Calculations on PtIr2Si2 (space group P-3m1) with LDA yield a volume of 14.3 Å³/atom.
Calculations on RaSr4O5 (space group C2/m) with r2SCAN yield a volume of 18.5 Å³/atom.
Calculations on rhombohedral Nb$_{2}$Co$_{3}$Cu (space group R-3m) (+2% (10-10) biaxial strain) with HSE06 yield a volume of 12.9 Å³/atom.
Calculations on Ti3Se (space group Cmcm) with HSE06 yield a volume of 16.0 Å³/atom.
Calculations on Y2Co3NiSi4 (space group C222) with PBEsol yield a volume of 14.3 Å³/atom.
With PBEsol, we obtain for Ta2V2C3 (space group R3m) a volume of 10.9 Å³/atom.
With PET-MAD-S 1.6+D3(BJ) (machine-learned potential), we obtain for Fr4CuBr3 (space group Cmmm) (remark: doubtful: it relaxed to a cell whose proportions differ from the given one's by over 8%) a volume of 47.6 Å³/atom.
Calculations on cubic MgTaCu$_{4}$ (space group F-43m) with PET-MAD-S 1.6 (machine-learned potential) yield a volume of 13.5 Å³/atom.
With r2SCAN, we obtain for BaSrZnP₂ (space group Cmc2₁) a volume of 27.0 Å³/atom.
With HSE06, we obtain for orthorhombic CsAlTe$_{2}$ (space group Immm) (under 4 GPa pressure) a volume of 34.2 Å³/atom.
With r2SCAN, we obtain for orthorhombic AuSn (space group Cmmm) a volume of 21.9 Å³/atom. Measurements on AuSn (P63/mmc) find a volume of 22.35 Å³/atom (diffraction).
With SevenNet-0 (machine-learned potential), we obtain for Co3Ni5 (space group Pmm2) a volume of 10.9 Å³/atom.
With HSE06, we obtain for MgHg3SeTe3 (space group P3m1) a volume of 33.5 Å³/atom.
With PBEsol, we obtain for Zr4Ag (space group C2/m) a volume of 21.1 Å³/atom.
With HISS, we obtain for orthorhombic Cu$_{2}$MnTiS$_{4}$ (space group Fmm2) a volume of 19.7 Å³/atom.
Calculations on monoclinic FePdSe$_{4}$ (space group P2$_{1}$/c) with r2SCAN yield a volume of 17.9 Å³/atom.
With PBEsol, we obtain for cubic CsPbCl3 (space group Pm-3m) (-0.5% biaxial strain in the (001) plane) a volume of 35.1 Å³/atom. When unstrained CsPbCl3 (Pm-3m) is measured, the volume is 35.22 Å³/atom (diffraction).
Calculations on triclinic C$_{4}$Br$_{4}$S$_{3}$ (space group P-1) with r²SCAN+rVV10 yield a volume of 22.4 Å³/atom.
With PET-OMat-S (machine-learned potential), we obtain for orthorhombic Hg$_{3}$TeSe$_{2}$ (space group Cmc2$_{1}$) a volume of 32.8 Å³/atom.
With r2SCAN, we obtain for hexagonal Zr$_{5}$CdPb$_{3}$ (space group P6$_{3}$/mcm) (+0.5% (0001) biaxial strain) a volume of 22.9 Å³/atom.
With r²SCAN+D3(BJ), we obtain for trigonal NbV$_{3}$Se$_{6}$Te$_{2}$ (space group P3m1) a volume of 22.2 Å³/atom.
Calculations on cubic CSe$_{2}$ (space group Pa-3) (under 2 GPa pressure) with r²SCAN+rVV10 yield a volume of 25.2 Å³/atom.
With MACE-MPA-0 (machine-learned potential), we obtain for monoclinic Pb$_{5}$Se$_{5}$Te (space group C2/m) a volume of 31.9 Å³/atom.
With MACE-MPA-0 (machine-learned potential), we obtain for tetragonal KNa$_{2}$PO$_{4}$ (space group I-42m) a volume of 14.6 Å³/atom.